Calculated properties

1. SnSiC2 [P63mc], -2.4% biaxial strain in the (0001) plane, other dimensions held: PBE avg. NN distance rNN 1.940 angstrom, minimum first-shell coordination distance d_min of Si 1.852 angstrom, maximum first-shell Si–neighbour separation r_max 1.971 angstrom
2. YAlN₂ [R3̄m]: PBEsol softest optical mode frequency at q = 0 (negative if unstable) 122.3 cm^-1
3. BiCl3, sheet, on the lattice of YCl3: HSE06 calculated VBM–CBM gap 4.43 eV
4. beta-KBiS₂: revPBE calculated VBM–CBM gap 1.47 eV [observed: band gap 1.55 eV (powder, diffuse reflectance)]
5. AuInSn₂ [P3̄m1]: PBEsol formation energy per atom -0.11 eV per atom
6. beta-quartz SiO₂: rigid-ion Morse (force field) cell volume per atom 13.8 Å^3/atom [observed: volume 13.23 Å³/atom (diffraction)]
7. NbWS₂Se₂, two-dimensional (2D) nanosheet: PBEsol DOS near EF (about ±0.2 eV) 0.530 states/eV per atom
8. MgZn3O4 [Pm]: r2SCAN cell volume per atom 11.8 Å^3/atom
9. GeTiO₄ [Cmmm]: MACE-MPA-0 (machine-learned potential) cell volume per atom 10.2 Å^3/atom
10. ilmenite-type NiTiO₃, under uniaxial strain of -2.4% in the [11̄00] direction: PET-OMat-S (machine-learned potential) elastic strain energy 4.417 meV atom⁻¹, uniaxial stress (+ tensile, − compressive) -5.626 GPa
11. hexagonal Na₃Sb [P6₃/mmc]: r2SCAN cell volume per atom 29.0 Å^3/atom [observed: volume 29.48 Å³/atom (diffraction)]
12. Mg₂STe [P3m1], +2.4% biaxial strain in (112̄0), no Poisson relaxation: PBEsol0 calculated VBM–CBM gap 2.70 eV